{"formula": "Ga2SeS", "sg": "P3m1", "xc": "HSE06@PBE", "theoretical min. direct gap [eV]": 1.811}
{"formula": "Li₂PbSnTe₄", "sg": "No. 82", "xc": "PBEsol", "theoretical min. direct gap [eV]": 0.848}
{"formula": "ditantalum pentoxide", "sg": "No. 12", "case": "C2/m starting geometry", "measured": "Ta2O5 (Amm2): band gap 4.0 eV (powder, diffuse reflectance)", "xc": "PBE", "theoretical min. direct gap [eV]": 1.918}
{"formula": "ordered Ga₀.₅Al₀.₅N", "sg": "No. 156", "case": "under uniaxial strain of -1.5% in the [112̄0] direction", "xc": "HSE06@PBE", "theoretical min. direct gap [eV]": 4.364}
{"formula": "AlLaFe2O6", "sg": "R3", "xc": "r²SCAN0", "theoretical min. direct gap [eV]": 4.905, "highest spin magnetic moment among all atomic sites [μ_B]": 4.185}
{"formula": "Na₂CoGaO₄", "sg": "No. 164", "xc": "GW (G₀W₀@PBE)", "theoretical min. direct gap [eV]": 1.986}
{"formula": "Mg₂Cd₂SeTe₃", "sg": "No. 42", "xc": "LDA (VWN)", "theoretical min. direct gap [eV]": 1.219}
{"formula": "Sn₂GeSiO₈", "sg": "No. 10", "case": "under biaxial strain of -2% in the (001) plane", "xc": "PBEsol", "theoretical min. direct gap [eV]": 1.729}
{"formula": "ordered ZnS₀.₅Se₀.₅", "sg": "No. 156", "xc": "r2SCAN", "theoretical min. direct gap [eV]": 2.093}
{"formula": "Ba2ZrTiO6", "sg": "Pmm2", "case": "on the lattice of Pb2ZrTiO6", "xc": "HSE06", "theoretical min. direct gap [eV]": 4.696}
{"formula": "yttrium orthotantalate", "sg": "No. 14", "measured": "YTaO4 (C2/c): band gap 5.0 eV (transmittance)", "xc": "HSE06", "theoretical min. direct gap [eV]": 4.223}
{"formula": "brannerite-type ZnV2O6", "sg": "C2/m", "measured": "smallest direct gap 2.6 eV (powder, diffuse reflectance)", "xc": "HSE06", "theoretical min. direct gap [eV]": 3.630}
{"formula": "Ge₃Sb₂S₃Te₃", "sg": "No. 8", "case": "(100) plane strained biaxially by +1.5%, remaining dimensions unchanged", "xc": "PBEsol", "theoretical min. direct gap [eV]": 0.370}
{"formula": "Hf₂TiO₆", "sg": "No. 139", "case": "at 12 gigapascals", "xc": "vdW-DF-C09", "theoretical min. direct gap [eV]": 1.581}
{"formula": "AlB₃N₄", "sg": "No. 25", "xc": "GLLB-SC", "theoretical min. direct gap [eV]": 5.251}
{"formula": "BST 50/50", "sg": "No. 225", "case": "under uniaxial strain of +1.5% in the [111] direction", "measured": "BaSrTi2O6 (alloy, Pm-3m): smallest direct gap 3.96 eV (film, optical transmittance)", "xc": "PBEsol", "theoretical min. direct gap [eV]": 1.780}
{"formula": "MgCdTe2", "sg": "P3m1", "xc": "r²SCAN+D3(BJ)", "theoretical min. direct gap [eV]": 1.913}
{"formula": "InGaAlSb₃", "sg": "No. 44", "xc": "HSE06@PBE", "theoretical min. direct gap [eV]": 0.876}
{"formula": "BaCdF₂Cl₂", "sg": "No. 166", "case": "constrained to the BaHgF₂Cl₂ lattice", "xc": "HSE06@PBE", "theoretical min. direct gap [eV]": 5.162}
{"formula": "ordered Sc₀.₇₅Al₀.₂₅N", "sg": "No. 65", "xc": "PBEsol", "theoretical min. direct gap [eV]": 0.169}
{"formula": "hexagonal lanthanum sesquioxide", "measured": "La2O3 (C-form, Ia-3): optical gap 5.6 eV (film, onset of strong absorption, UV absorption edge)", "xc": "GW (G₀W₀@PBE)", "theoretical min. direct gap [eV]": 5.503}
{"formula": "trigermanium tetranitride", "sg": "No. 220", "case": "at 15 gigapascals", "xc": "r2SCAN", "theoretical min. direct gap [eV]": 3.115}
{"formula": "rock salt silver monobromide", "sg": "No. 225", "measured": "AgBr (phase not stated): smallest direct gap 4.44 eV (4.2 K, exciton peak plus binding energy, optical absorption)", "xc": "WC", "theoretical min. direct gap [eV]": 2.768}
{"formula": "ordered In₀.₅Ga₀.₅N", "sg": "No. 8", "case": "shear strain of +3.6% between the [100] and [010] directions", "measured": "In0.5Ga0.5N (alloy, wurtzite, P63mc): band gap 1.75 eV (film, 295 K, optical absorption)", "xc": "PBE0@PBE", "theoretical min. direct gap [eV]": 2.047}
{"formula": "Ge₂N₂O", "sg": "No. 36", "case": "under biaxial strain of +2.4% in the (100) plane", "xc": "HSE06@PBE", "theoretical min. direct gap [eV]": 3.713}
{"formula": "dirubidium telluride", "sg": "No. 225", "case": "constrained to the K₂Te lattice", "xc": "RPBE", "theoretical min. direct gap [eV]": 2.467}
{"formula": "GaIn3PSb2As", "sg": "Pm", "xc": "r²SCAN+D3(BJ)-ATM", "theoretical min. direct gap [eV]": 0.196}
{"formula": "SrAl₆ZrO₁₂", "sg": "No. 5", "case": "(100) plane strained biaxially by -3%, remaining dimensions unchanged", "xc": "HSE06@PBE", "theoretical min. direct gap [eV]": 5.877}
{"formula": "InGaAlN₃", "sg": "No. 44", "xc": "HSE06@PBE", "theoretical min. direct gap [eV]": 2.329}
{"formula": "BaCaTi₂O₆", "sg": "No. 44", "case": "constrained to the BaSrTi₂O₆ lattice", "xc": "r2SCAN", "theoretical min. direct gap [eV]": 2.702}
{"formula": "GaAlBN3", "sg": "P3m1", "case": "at 2.5 GPa", "xc": "PBEsol", "theoretical min. direct gap [eV]": 3.352}
{"formula": "La2LuAlO6", "sg": "Pm", "xc": "r2SCAN", "theoretical min. direct gap [eV]": 3.833}